Computed values

Calculations on Li₂SiO₃ (Cmc2₁) with r2SCAN yield a longest O bond length in the first coordination shell of 1.686 angstrom.
Calculations on Pb₂ZrTiO₆ (P4mm) with MACE-MPA-0 (machine-learned potential) yield a volume of 14.7 Å^3/atom.
With B3LYP, we obtain for cubic WO₃ (uniaxial strain ∥ [110]: -3%) a computed minimum direct band gap of 2.908 eV. Experiment gives unstrained WO3 (P21/c) a smallest direct gap of 3.5 eV (direct optical gap, photoelectrochemical).
Calculations on a 2D form of SnSSe with vdW-DF2 yield an electron affinity (EA) of 5.91 eV.
With PBE0@PBE, we obtain for GeSi₃O₈ (P3) a computed Eg of 7.40 eV.
Calculations on Ti₃C₂Si (P6₃/mmc) with PBEsol yield a lattice parameter a of 3.042 angstrom, a lattice parameter c of 17.58 angstrom, a mass per unit volume of 4.615 g/cm3 and a ⟨dNN⟩ of 2.190 angstrom. As measured, it has a = 3.058, c = 17.623 Å (diffraction) and a density of 4.51 g/cm³.
Calculations on LiNiAl2 (Fm-3m) (at 8 GPa) with MACE-MPA-0 (machine-learned potential) yield a minimum optical phonon frequency ω_min at the Γ point (imaginary modes negative) of 240.1 cm^-1.
Calculations on TaWMoRu (F-43m) with PBEsol yield a heat of formation of -0.09 eV/atom.
Calculations on TiNb₂TaC₄ (P2/m) (uniaxial strain ∥ [100]: +1.5%) with MACE-MPA-0 (machine-learned potential) yield a strain-induced change in total energy of 3.580 meV atom⁻¹ and a σ_uniaxial (tensile > 0) of 6.895 GPa.
Calculations on Mg₂SnSiO₆ (R3) (uniaxial strain ∥ [0001]: +2.4%) with HSEsol yield a computed Eg of 4.98 eV.
Calculations on B1 CsF with r2SCAN+rVV10 yield a hole eff. mass (directional harmonic avg.) of 1.853 m₀.
Calculations on ZB GaAs (biaxial ε∥ = -1%, (001) plane) with bond-order (force field) (remark: without LO-TO splitting) yield a maximum zone-center phonon frequency (no LO-TO splitting) of 310 cm^-1. In experiments on unstrained GaAs (F-43m), the highest zone-centre phonon is 267.5 cm⁻¹ (zone-centre TO phonon).
Calculations on Y2Sc2InN5 (Cm) with PBEsol yield a lattice parameter a of 10.40 angstrom, a b-axis lattice constant of 4.685 angstrom, a lattice parameter c of 7.374 angstrom, a mass per unit volume of 5.887 g/cm3, a ⟨dNN⟩ of 2.266 angstrom and a conventional unit cell angle β of 134.7 degrees.
With CHGNet 0.3.0 (machine-learned potential), we obtain for CdZnO₂ (Cm) (biaxially strained by +1.5% in the (001) plane, cell otherwise fixed) a strain-induced change in total energy of 4.225 meV atom⁻¹ and an average in-plane normal stress (+ tensile, − compressive) of 3.035 GPa.
With WC, we obtain for In3Ga3N4As2 (P3m1) (-1% biaxial strain in the (10-10) plane) an electronic density of states near the Fermi level (within about 0.4 eV) of 0.074 states/eV per atom.
Calculations on Ag₂TaNbO₆ (R3) (biaxial ε∥ = -1.5%, (0001) plane) with PBEsol yield a lattice parameter a of 5.397 angstrom, a lattice parameter c of 14.07 angstrom, a mass per unit volume of 8.223 g/cm3, a ⟨dNN⟩ of 2.006 angstrom, a min. Ag–1NN distance of 2.307 angstrom and a longest Ag bond length in the first coordination shell of 2.312 angstrom.